First-principles data

| compound | symmetry | case | functional | remark | result | experiment |
|---|---|---|---|---|---|---|
| (100) CrTaO₄ surface | Cmmm | 12.9 Å film | GGA-PBEsol | - | average nearest-neighbor distance 1.909 Å; separation of the film's two opposite outermost atomic planes 12.22 Å; minimum interatomic distance 1.812 Å | - |
| (112̄0) SrAgCuSi surface | R3m | 6.3 Å film | LDA | - | density of electronic states g(E) within roughly 0.2 eV on either side of the Fermi level 0.473 states/eV per atom | - |
| (101̄0) LuF₃ surface | P3̄m1 | 10.1 Å film | HSE06@PBE | - | electron affinity 1.87 eV | - |
| YBi₂SbS₆ | Cm | - | PBE+D3(BJ) | - | average interlayer spacing 9.065 Å | - |
| InGaAlAs3 | Imm2 | (010) surface, 4.1 Å film | HSE06@PBE | - | calculated minimum vertical band gap 2.059 eV | - |
| PdNiGe2 | Pmn21 | - | LDA | - | calculated band gap 0.00 eV | - |
| CuPt-ordered Ga2AsSb | R3m | (11-20) surface, 6.4 Å film | WC | - | calculated minimum vertical band gap 0.482 eV | bulk GaAs0.5Sb0.5 (alloy, F-43m): band gap 0.81 eV |
| ordered Sc₀.₆Al₀.₁Ga₀.₃N | Amm2 | - | PET-OMAD-S (machine-learned potential) | - | atomic volume 10.5 A^3/atom | - |
| ordered W₀.₂₅Mo₀.₇₅Te₂ | P6̄m2 | neutral tungsten-on-molybdenum antisite defect (site 2 of 2), 36-atom cell, from the pure elements | rVV10 | - | E_f 0.61 eV | - |
| ZrSnSe₄ | C2/m | two-dimensional (2D) nanosheet, 2 layers | r²SCAN | - | density of electronic states g(E) within roughly 0.2 eV on either side of the Fermi level 0.172 states/eV per atom | - |
| 1T-PtTe₂ | - | neutral platinum vacancy defect, 27-atom cell, Pt-rich | MACE-MPA-0 (machine-learned potential) | doubtful: it includes the strain energy of another functional's geometry | E_f 1.47 eV | - |
| ordered Ge₀.₅Si₀.₅O₂ | Pmn2₁ | - | rev-vdW-DF2 | - | calculated band gap 2.88 eV | - |
| Pd | Fm-3m | - | rSCAN | doubtful | density of electronic states g(E) within roughly 0.4 eV on either side of the Fermi level 1.603 states/eV per atom | - |
| CsSbF₆ | R3̄ | - | CHGNet 0.3.0 (machine-learned potential) | - | atomic volume 20.7 A^3/atom | volume 18.62 Å³/atom (diffraction) |
| (112̄0) PbSnSSe surface | R3m | 8.4 Å film | WC | - | γ_surf 0.39 J/m^2 | - |
| Sc₃SbTe₆ | - | two-dimensional (2D) nanosheet | GGA-PBE | doubtful: the cell and its end members may not have kept one structure | mixing energy relative to isostructural Sc₂Te₃ and Sb₂Te₃ sheets -3.557 meV atom⁻¹ | - |